## MoS2, two-dimensional structure
HSE06 results
ionization energy: 6.4 eV

## FeSi-type OsSi in P213
LDA results
volume: 13 Å³ per atom
measured: volume 13.22 Å³/atom (diffraction)

## layered alpha-LiAlO2, ε_biax = -2.4% in the (0001) plane
r²SCAN results
mean electronic relative permittivity: 2.894

## Mn5FeGe2 in Amm2, No. 38
PBEsol results
magnetic moment: 1.1 μB per atom

## Mg2TiSnO6 in R3
PBE results
remark: without LO-TO splitting
highest zone-center phonon: 654 cm⁻¹

## In5Ga2PAs6 in R3m, -0.75% biaxial strain in the (0001) plane
GFN1-xTB (tight binding) results
volume: 26 Å³ per atom

## SrBi2O6 in P-31m, No. 162
BLYP results
remark: without LO-TO splitting
highest zone-center phonon: 499 cm⁻¹

## lonsdaleite Ge, applied [1-100]–[0001] shear of +3%
r²SCAN results
remark: without LO-TO splitting
highest zone-center phonon: 299 cm⁻¹
measured: unstrained Ge (4-layer polytype, P63/mmc): highest zone-centre phonon 299 cm⁻¹ (powder, Raman)

## Y2MgP2Br2 in R3m
PET-OMat-S (machine-learned potential) results
volume: 29 Å³ per atom

## VSiCSn in R3m
rev-vdW-DF2 results
density: 5.335 g/cm³
mean distance to the nearest neighbour: 2.173 Å
lattice constant a: 3.187 Å
lattice constant c: 44.54 Å
mean distance from the V site to its first shell of neighbours: 2.513 Å

## SrGaNO2 in P4/mmm, No. 123
PBE results
volume: 13 Å³ per atom

## MgZnAsCl, two-dimensional structure
PBE+U results
remark: doubtful
electron affinity: 3.9 eV

## Cs-I, ε_biax = +3% in the (111) plane
PBE+SOC results
volume: 86 Å³ per atom
measured: unstrained Cs (Im-3m): volume 110.45 Å³/atom (5 K, diffraction)

## wurtzite CdTe in P63mc
revPBE results
volume: 38 Å³ per atom
measured: CdTe (F-43m): volume 34.01 Å³/atom (diffraction)

## CsSrFe4As4 in C2/m
SevenNet-l3i5 (machine-learned potential) results
shear modulus (Hill average): 24.87 GPa
Young's modulus (Hill average): 66.03 GPa
Poisson's ratio (Hill average): 0.327
longitudinal speed of sound in a polycrystal: 3.959 km/s
transverse speed of sound in a polycrystal: 2.006 km/s
elastic Debye temperature: 246.7 K

## cubic BaTiO3 in Pm-3m, -1.6% uniaxial strain along [110]
rigid-ion Morse (force field) results
remark: without LO-TO splitting
highest zone-center phonon: 662 cm⁻¹
measured: unstrained BaTiO3 (P4mm): highest zone-centre phonon 515 cm⁻¹ (single crystal, Raman)